Q: What does r²SCAN give for CsYZn3Se5 (cesium yttrium zinc selenide) (No. 160)?
A: The total magnetic moment per atom is 0.0 Bohr magnetons per atom.

Q: What does HSE give for CsMo3O8 (cesium molybdenum oxide) (No. 164)?
A: The theoretical energy gap is 2.1 eV.

Task: estimate the r²SCAN result for SrFeH8 (strontium iron hydride) (No. 119).
Answer: mean atomic volume 8 Å^3/atom

Q: What does r2SCANh give for KNaTa2O6 (potassium sodium tantalum oxide) (No. 225)?
A: The formation energy from the elements is -2.9 eV atom⁻¹.

Task: estimate the r2SCAN+rVV10 result for Au2TcI6 (gold technetium iodide) (No. 12).
Answer: formation energy from the elements 0.0 eV atom⁻¹

Task: estimate the r2SCAN+U result for Cu2Mn5O12 (copper manganese oxide) (No. 2).
Answer: mean atomic volume 11 Å^3/atom

Q: What does r²SCAN give for V3Re4B3 (vanadium rhenium boride) (No. 186)?
A: The crystallographic density D_x is 13.57 g cm⁻³, the cohesive energy is 6.73 eV atom⁻¹ and the density of states at the Fermi level is 0.585 per eV per atom.

Q: What does GGA-PBE give for LiEuAs (lithium europium arsenide) (No. 62)?
A: The crystallographic density D_x is 5.92 g cm⁻³, the energy relative to the most stable decomposition products is -65 meV/atom, the cohesive energy is 3.22 eV atom⁻¹ and the density of states at the Fermi level is 0.30 per eV per atom.

Task: estimate the r2SCAN+rVV10 result for TiBrClF (No. 105).
Answer: crystallographic density D_x 3.48 g cm⁻³ and cohesive energy 4.53 eV atom⁻¹

Q: What does r²SCAN give for Mn2Pt8Si3 (manganese platinum silicide) (No. 139)?
A: The formation energy from the elements is -0.8 eV atom⁻¹.

Q: What does r²SCAN give for Li2Cu3SiP (No. 63)?
A: The mean atomic volume is 14 Å^3/atom.

Task: estimate the GGA-PBE result for Sb2O3 (P42/m).
Answer: theoretical smallest direct gap 1.52 eV
Experimentally, Sb2O3 (Pccn) has a band gap of 3.32 eV (powder, UV-Vis diffuse reflectance).